| Crystal | Space group | System | Method | Remark | Result | measured |
|---|---|---|---|---|---|---|
| Ba₂Cl₃F | Pn3̄m | - | LDA | - | ΔHf -2.99 eV per atom | - |
| Ti₃RuOs₂ | P3̄m1 | - | LDA | - | bulk elastic modulus 271 GPa | - |
| LiCu₂Si | Fm3̄m | lattice parameters set to LiCu₂Ge values | LDA | - | mean density of states in a window of roughly ±0.2 eV centred on EF 0.227 states/eV per atom; ⟨vF⟩ 10.66 10⁵ m/s | - |
| BaCO₃ | R3m | uniaxial strain ε = +1.5% along [0001] | GW (G0W0@PBE) | - | computed smallest direct gap 7.210 eV | - |
| GaP | - | - | PBE | - | volume 20.9 A^3/atom | volume 20.24 Å³/atom (diffraction) |
| B1 CsCl | - | - | PBEsol | - | density 3.422 g/cm³; mean nearest-neighbour (NN) spacing 3.444 Å; a 6.888 Å; average Cs-site bond length (6 nearest neighbors) 3.444 Å | density 3.23 g/cm³ (halite type, high-temperature phase), a = 6.94 Å (β, NaCl type) |
| In₂PN | P4̄m2 | - | PBEsol | - | bulk elastic modulus 92 GPa | - |
| NaI | Fm-3m | at 1 GPa | PBEsol | - | computed band gap Eg 3.75 eV | NaI (Fm-3m) at ambient pressure: band gap 5.8 eV |
| Ga₃P₂Sb | I4̄m2 | - | r2SCAN+D3(BJ) | - | ΔHf -0.35 eV per atom | - |
| CdBeSeTe | P3m1 | - | PET-OMAD-S (machine-learned potential) | - | volume 24.9 A^3/atom | - |
| fluorite-type PtGa₂ | - | - | PBEsol | - | volume 17.3 A^3/atom | volume 17.21 Å³/atom (diffraction) |
| antifluorite Mg₂Si | - | (001) biaxial strain, ε = -0.75% | B3LYP | - | computed smallest direct gap 3.108 eV | unstrained Mg2Si (Fm-3m): smallest direct gap 2.17 eV (roughly, at 77 K, by reflectivity) |
| GaBNP | P3m1 | - | PBEsol | - | computed smallest direct gap 0.439 eV | - |
| chalcopyrite LiInTe₂ | - | - | PBEsol | - | C44 14.91 GPa; ω_max(Γ) of the simulation cell 328.5 cm^-1; isotropic Poisson ratio (VRH) 0.325; polycrystalline longitudinal sound velocity 2.873 km/s; transverse elastic wave velocity in the polycrystal 1.463 km/s; θD^el 153.1 K | - |
| SrCdSi | P-6m2 | - | PBE+D3(BJ) | - | mean density of states in a window of roughly ±0.2 eV centred on EF 0.427 states/eV per atom; ⟨vF⟩ 4.197 10⁵ m/s | - |
| PbSnSe2 | R-3m | - | PET-OMat-S (machine-learned potential) | - | volume 28.9 A^3/atom | - |
| Cu₂O | Pn3̄m | uniaxial strain ε = +1.5% along [001] | PBE+D3 | - | strain energy 0.111 meV per atom | - |
| rocksalt NaF | Fm3̄m | - | PET-OMat-S (machine-learned potential) | - | volume 12.9 A^3/atom | volume 12.49 Å³/atom (341 K, diffraction) |
| hcp Tl | - | - | PBE | - | volume 31.6 A^3/atom | volume 28.04 Å³/atom (5 K, diffraction) |
| B2 CoAl | - | (001) biaxial strain, ε = -0.8% | PBE | - | volume 11.5 A^3/atom | - |
| ordered AlP₀.₅As₀.₅ | P3m1 | - | PBEsol | - | harmonic mean of the directional hole effective masses 0.329 m0 | - |
| rock-salt RbI | Fm-3m | - | PET-OMAD-S (machine-learned potential) | - | polycrystalline longitudinal sound velocity 2.202 km/s; transverse elastic wave velocity in the polycrystal 1.169 km/s; θD^el 106.6 K | longitudinal speed of sound 2.24 km/s (B1, polycrystal), transverse speed of sound 1.179 km/s (NaCl structure, polycrystal, derived from elastic constants and density, VRH average), Debye temperature 115 K (NaCl type) |
| FeSi-type OsSi | - | - | PET-OMAD-S (machine-learned potential) | without LO-TO splitting | highest Γ-point phonon frequency 467 cm^-1 | - |
| zincblende ZnS | - | (001) biaxial strain, ε = -1% | PBEsol | - | transverse elastic wave velocity in the polycrystal 2.843 km/s; θD^el 355.1 K | unstrained ZnS (sphalerite, F-43m): transverse speed of sound 2.56 km/s; unstrained ZnS (zincblende, F-43m): Debye temperature 315 K |